First-principles data

With GGA-PBEsol, we obtain for AuIn (space group Cmcm) a density of states within about 0.2 eV of the Fermi energy of 0.297 states/eV per atom and a mean Fermi velocity ⟨v_F⟩ of 11.39 10⁵ m/s.

Calculations on RbKN₄ (space group C2/m) with GGA-PBEsol yield a density of states within about 0.2 eV of the Fermi energy of 0.571 states/eV per atom, a Hill shear modulus of 10.53 GPa, a VRH Young's modulus of 27.23 GPa, a ν_VRH of 0.293, a longitudinal sound speed in the polycrystalline material of 3.714 km/s and a v_t (polycrystal) of 2.009 km/s.

With GGA-PBEsol, we obtain for the Hf₃SiN(110) surface (space group Cmcm) (9.6 Å thick) a density of states within about 0.2 eV of the Fermi energy of 0.702 states/eV per atom.

Calculations on TiIn₂ (space group Cmmm) with v2-sregTM yield a density of states within about 0.2 eV of the Fermi energy of 0.503 states/eV per atom.

Calculations on the Hf₂ZrC₃(110) surface (space group I4/mmm) (4.6 Å thick) with HSE06 yield a density of states within about 0.2 eV of the Fermi energy of 0.050 states/eV per atom.

With GGA-PBEsol, we obtain for a (110)-oriented film of YAuAgIn (thickness ~10 Å, Cd replacing the outermost Ag atoms) a density of states within about 0.2 eV of the Fermi energy of 0.540 states/eV per atom.

Calculations on the WIrRh(010) surface (space group P2₁/m) (4.3 Å thick) with GGA-PBEsol yield a density of states within about 0.2 eV of the Fermi energy of 1.069 states/eV per atom.

With LDA, we obtain for a sheet of MnSnS4 (space group P2/m) (1 layer) a density of states within about 0.2 eV of the Fermi energy of 0.228 states/eV per atom, a spin polarization P close to the Fermi level of 5.24 % and a largest local magnetic moment (spin contribution) of 2.829 Bohr magnetons.

With r²SCAN, we obtain for Mo3Co3Al2 (space group R32) a density of states within about 0.2 eV of the Fermi energy of 0.846 states/eV per atom.

Calculations on the MgSc₅Zn₄(101) surface (space group P4/mmm) (9.7 Å thick) with r2SCAN+D3(BJ)-ATM yield a density of states within about 0.2 eV of the Fermi energy of 1.033 states/eV per atom.

Calculations on the (110) surface of Ti3MoRu2 (space group P4/mmm) (8.7 Å film) with BEEF-vdW yield a density of states within about 0.2 eV of the Fermi energy of 0.958 states/eV per atom.

With HSE06, we obtain for the (110) surface of Sc3AuGa2 (space group P4/mmm) (4.8 Å film) (remark: doubtful) a density of states within about 0.2 eV of the Fermi energy of 0.548 states/eV per atom.

Calculations on the V₂MnPd₈(100) surface (space group C2/m) (13.2 Å thick) with r²SCAN yield a density of states within about 0.2 eV of the Fermi energy of 0.700 states/eV per atom, a spin polarization P close to the Fermi level of 44.12 % and a largest local magnetic moment (spin contribution) of 4.337 Bohr magnetons.

Calculations on the TiPtSi₂(010) surface (space group Pmn2₁) (16.7 Å thick) with r²SCAN yield a density of states within about 0.2 eV of the Fermi energy of 0.541 states/eV per atom.

With r²SCAN, we obtain for Fe₃Al (space group I4/mmm) a density of states within about 0.2 eV of the Fermi energy of 0.802 states/eV per atom, a spin polarization P close to the Fermi level of -49.76 % and a largest local magnetic moment (spin contribution) of 2.519 Bohr magnetons. As measured, Fe3Al (phase not stated) has an ordered moment of 1.5 μB (for Fe, Fe A site, ordered alloy).

With HISS, we obtain for the CoGa₂(001) surface (space group Cmcm) (17.2 Å thick) a density of states within about 0.2 eV of the Fermi energy of 0.256 states/eV per atom.

Calculations on UIr₂Si₂ (space group P4/nmm) with rVV10 (remark: not the ground state) yield a density of states within about 0.2 eV of the Fermi energy of 1.323 states/eV per atom, a spin polarization P close to the Fermi level of 64.84 % and a largest local magnetic moment (spin contribution) of 1.213 Bohr magnetons. In the lab, UIr2Si2 (P4/nmm) shows an ordered moment of 0.1 μB (for U, neutron diffraction).

Calculations on the TeSe(001) surface (space group P2₁2₁2₁) (11.0 Å thick) with LDA (remark: doubtful) yield a density of states within about 0.2 eV of the Fermi energy of 0.282 states/eV per atom.

With MVS, we obtain for UPAs (space group P4/nmm) a density of states within about 0.2 eV of the Fermi energy of 0.461 states/eV per atom, a spin polarization P close to the Fermi level of 41.12 % and a largest local magnetic moment (spin contribution) of 1.923 Bohr magnetons.

Calculations on the BaPtGa₃(100) surface (space group I4mm) (11.2 Å thick) with r²SCAN yield a density of states within about 0.2 eV of the Fermi energy of 0.583 states/eV per atom.

Calculations on Ag7Al (space group I4/mmm) with r2SCAN+SOC yield a density of states within about 0.2 eV of the Fermi energy of 0.261 states/eV per atom.

Calculations on SrScHfPt2 (space group I-4m2) with optB86b-vdW yield a density of states within about 0.2 eV of the Fermi energy of 0.878 states/eV per atom.

Calculations on the Ir₂ZnGa(110) surface (space group P4/mmm) (10.6 Å thick) with HISS (remark: doubtful) yield a density of states within about 0.2 eV of the Fermi energy of 0.263 states/eV per atom.

Calculations on the Ca₂Zn₃Ge(110) surface (space group Pmc2₁) (3.8 Å thick) with HSE06 yield a density of states within about 0.2 eV of the Fermi energy of 0.733 states/eV per atom.

With WC, we obtain for the Pd₆Zn₂B(111) surface (space group Fm3̄m) (13.7 Å thick) a density of states within about 0.2 eV of the Fermi energy of 0.234 states/eV per atom.

Calculations on the Y₅P₄Sb(112̄0) surface (space group R3̄m) (6.0 Å thick) with GGA-PBEsol yield a density of states within about 0.2 eV of the Fermi energy of 0.475 states/eV per atom.

Calculations on the TaPt(101) surface (space group P4/mmm) (18.4 Å thick) with LDA (VWN) yield a density of states within about 0.2 eV of the Fermi energy of 0.714 states/eV per atom.

Calculations on the In₈Al(100) surface (space group I4/mmm) (20.3 Å thick) with LDA yield a density of states within about 0.2 eV of the Fermi energy of 0.469 states/eV per atom.

With r²SCAN, we obtain for a (100) slab of rammelsbergite (NiAs₂) (space group Pnnm) (9.5 Å thick) a density of states within about 0.2 eV of the Fermi energy of 0.286 states/eV per atom.

With GGA-PBEsol, we obtain for the Fe₂Rh₆B(111) surface (space group Fm3̄m) (17.9 Å thick) a density of states within about 0.2 eV of the Fermi energy of 0.780 states/eV per atom, a spin polarization P close to the Fermi level of 2.74 % and a largest local magnetic moment (spin contribution) of 3.305 Bohr magnetons.

With MS-B86bl, we obtain for the Ta₂Nb₄CN₅(100) surface (space group C2/m) (11.3 Å thick) a density of states within about 0.2 eV of the Fermi energy of 0.305 states/eV per atom.

Calculations on the W₇Cr₆(101̄1) surface (space group R3̄m) (4.1 Å thick) with GGA-PBEsol yield a density of states within about 0.2 eV of the Fermi energy of 1.260 states/eV per atom, a spin polarization P close to the Fermi level of 19.10 % and a largest local magnetic moment (spin contribution) of 1.985 Bohr magnetons.